monoclinic Nb2CoIr3 (C2/m, #12); HSE12s; computed band gap: 0.00 eV
trigonal ZnAu (P-3m1, #164), (3,3) superlattice; DFT-r2SCAN; (ρλ)_c: 15.07 10⁻¹⁶ Ω m²
orthorhombic NbVNi2 (Imma, #74); DFT-r2SCAN; volumetric mass density: 8.261 g/cm3; nearest-neighbor distance averaged over all atoms: 2.497 Å; lattice constant a: 4.320 Å; lattice constant b: 4.338 Å; cell parameter along the c axis: 11.21 Å; average distance between Nb and its 14 nearest neighbours: 2.787 Å
triclinic Ba2CuAgO8 (P1, #1); DFT-r2SCAN; enthalpy of formation: -1.15 eV per atom
hexagonal ScGa3O6 (P-6m2, #187); SevenNet-l3i5 (machine-learned potential) (remark: without LO-TO splitting); maximum zone-center phonon frequency (no LO-TO splitting): 721 cm⁻¹
monoclinic MnSnNi10 (C2/m, #12); DFT (LDA); N(E) within ~0.4 eV of E_F: 1.357 states/eV per atom; near-E_F spin polarization: -22.00 %; maximum local spin moment: 3.213 Bohr magnetons
YGaF6 (Fm-3m), +1% biaxial strain in the (001) plane; DFT-r2SCAN; volumetric mass density: 3.333 g/cm3; nearest-neighbor distance averaged over all atoms: 1.928 Å; minimum first-shell coordination distance d_min of Y: 2.167 Å; longest Y bond length in the first coordination shell: 2.193 Å; out-of-plane strain ε_⊥ for the (001) orientation: -0.191 %
triclinic In4AlGaAs4Sb2 (P1, #1); DFT-HSE06; computed E_g^dir: 0.429 eV
Rb3K2I5 (Immm); SevenNet-l3i5+D3(BJ) (machine-learned potential) (remark: without LO-TO splitting); maximum zone-center phonon frequency (no LO-TO splitting): 150 cm⁻¹
orthorhombic Ta2O5 (Cmmm, #65), at 4.5 GPa; DFT (LDA); mean atomic volume: 13.3 Å³ per atom; vs lab value: Ta2O5 (Pmmm) at ambient pressure: volume 12.73 Å³/atom (diffraction)
rhombohedral CdGa4P4S (R3m, #160); PET-OMAD-S (machine-learned potential); Voigt–Reuss–Hill shear modulus: 38.97 GPa; VRH Young's modulus: 99.56 GPa; C11: 132.1 GPa; C12: 46.76 GPa; C13: 40.32 GPa; C33: 152.4 GPa
BaCN2 (R-3m); DFT-PBEsol; mean atomic volume: 19.9 Å³ per atom
tetragonal ordered Ba0.25Sr0.75Te (P4/mmm, #123); DFT-PBEsol; enthalpy of formation: -1.74 eV per atom
Al5P4As (I-4), at 0.5 GPa; DFT-r2SCAN; volumetric strain: -0.559 %
LaPdGa (Imm2); r2SCAN-L (remark: doubtful: it includes the strain energy of another functional's geometry); enthalpy of formation: -0.86 eV per atom
monoclinic WRuSiGe3 (Cm, #8); DFT-r2SCAN; mean atomic volume: 14.5 Å³ per atom
tetragonal BeLi2Cl4 (I-42m, #121); DFT-PBEsol; min. optical phonon freq. at Γ (imag. as negative): 68.32 cm⁻¹; average ε_∞: 2.571; static refractive index n(0) averaged over directions: 1.603; n_e − n_o: 0.007
trigonal SrMgCu2As2 (P-3m1, #164); DFT-HSE06; computed band gap: 0.54 eV
Rb3Tl2InO6 (C2/m), on the lattice of Cs3Tl2InO6; DFT-HSE06; computed band gap: 1.97 eV
L11 PtCu (R-3m, #166), at 9 GPa; DFT (LDA); N(E) within ~0.2 eV of E_F: 0.391 states/eV per atom; average Fermi velocity: 7.881 10⁵ m/s
hexagonal Y3CuZn3Si2 (P-62m, #189); DFT-PBEsol; bulk modulus B_0: 95 GPa
Pt3Au6ZnHg2 (Cmm2), +2% biaxial strain in the (100) plane, other dimensions held; PET-OMat-S (machine-learned potential); min. optical phonon freq. at Γ (imag. as negative): 30.82 cm⁻¹
tetragonal SrRu2SiP (I4mm, #107); HISS+SOC; N(E) within ~0.2 eV of E_F: 0.339 states/eV per atom
rhombohedral LaNiSi2 (R3m, #160); PBEsol+DMFT; maximum PM-phase persistent d-shell moment: 0.014 Bohr magnetons; largest instantaneous d-shell magnetic moment: 0.966 Bohr magnetons; quasiparticle mass enhancement: 1.030
rhombohedral Y2NO (R-3m, #166), in the Sc2NO lattice; DFT-PBEsol; N(E) within ~0.2 eV of E_F: 0.185 states/eV per atom; average Fermi velocity: 9.986 10⁵ m/s; isotropically averaged Drude plasma energy: 7.184 eV; basal-plane Drude plasma energy ħω_p: 7.167 eV; intraband plasma frequency ω_p (E ∥ c): 7.219 eV; mean ρ_0 × λ over crystal directions: 10.52 10⁻¹⁶ Ω m²
trigonal Sc2GeSb2Te7 (P-3m1, #164), under biaxial strain of +2% in the (0001) plane; rVV10; min. optical phonon freq. at Γ (imag. as negative): -25.02 cm⁻¹
tetragonal HfTiCu (P4/nmm, #129); HISS+SOC; N(E) within ~0.2 eV of E_F: 0.324 states/eV per atom
hexagonal Sc2C (P63mc, #186); DFT-r2SCAN; mean atomic volume: 17.9 Å³ per atom
Ir3RhCu (Cm); PET-OMat-S (machine-learned potential); elastic Debye temperature θ_D: 374.8 K
perovskite SrFeO3, +4.5% [001] uniaxial strain; HISS; mean atomic volume: 11.4 Å³ per atom
dehydroxylated pyrophyllite (Al2Si4O11) (P-1), +2.25% biaxial strain in the (001) plane; PBEsol+D3(BJ); computed E_g^dir: 4.173 eV
tetragonal Ca2TiPtO6 (I4/m, #87); DFT-PBEsol; maximum zone-centre vibrational frequency of the computational cell: 810.8 cm⁻¹